| compound | space group | case | method | remark | result | experimental value |
|---|---|---|---|---|---|---|
| GaAlN2 | Pm | - | DFT-PBE | - | volume 11 Å³ per atom | - |
| AlInN2 | Cm | +1.5% biaxial strain in the (001) plane | PET-MAD-S 1.6 (machine-learned potential) | - | volume 13 Å³ per atom | - |
| Ti$_5$C$_2$N$_3$ | #12 | +0.5% biaxial strain in the (001) plane | DFT-PBE | - | theoretical band gap 0.0 eV | - |
| Bi$_2$CoMnV$_2$ | #160 | on the lattice of V2MnCoSb2 | DFT-PBE | - | mean distance to the nearest neighbour 2.473 Å; mean distance from the Bi site to its 4 nearest neighbours 2.520 Å | - |
| PbVSSe$_3$ | #156 | - | DFT (LDA) | - | net magnetic moment 0.2 μB per atom | - |
| willemite-II Si$_3$N$_4$ | - | -1% biaxial strain in the (001) plane | DFT-PBEsol | without LO-TO splitting | highest zone-center phonon frequency 932 cm⁻¹ | unstrained Si3N4 (P63/m): highest zone-centre phonon = 1047 cm⁻¹ (Raman) |
| GaInSe$_2$ | - | freestanding sheet | DFT-PBE | doubtful | ionization potential 6.0 eV | - |
| NiCoB | #46 | -0.5% biaxial strain in the (001) plane | MACE-MPA-0 (machine-learned potential) | - | volume 9 Å³ per atom | - |
| CoPt$_2$Fe$_9$ | #123 | - | PET-OMat-S (machine-learned potential) | - | bulk modulus 166 GPa | - |
| pyrochlore Zr$_2$Lu$_2$O$_7$ | #227 | - | DFT-PBEsol | - | elastic constant C44 83.07 GPa; Poisson's ratio (Hill average) 0.280; longitudinal speed of sound in a polycrystal 6.244 km/s; transverse speed of sound in a polycrystal 3.451 km/s; elastic Debye temperature 492.1 K | - |
| In$_2$O$_3$ | #152 | -1% biaxial strain in the (11-20) plane | MACE-MPA-0 (machine-learned potential) | - | energy relative to the unstrained cell 1.904 meV/atom; mean in-plane stress, positive in tension -2.438 GPa | - |
| In$_2$SbAs | #115 | P-4m2 order with 33% unlike pairs | DFT-r2SCAN | - | volume 32 Å³ per atom | - |